{"compound": "cubanite (CuFe2S3)", "space_group": "Pnma", "method": "rev-vdW-DF2", "unit cell dimension a [Å]": 6.203, "b-axis length [Å]": 10.850, "lattice constant c [Å]": 6.276, "measured": "a = 6.234, b = 11.12, c = 6.468 Å (X-ray focusing powder camera, on the paper's own axes)"}
{"compound": "LaVI₅O₁₆", "space_group": "P2₁/c, no. 14", "method": "HSE06+D3", "unit cell dimension a [Å]": 7.390, "b-axis length [Å]": 17.899, "lattice constant c [Å]": 12.490, "unit-cell angle β [degrees]": 124.19}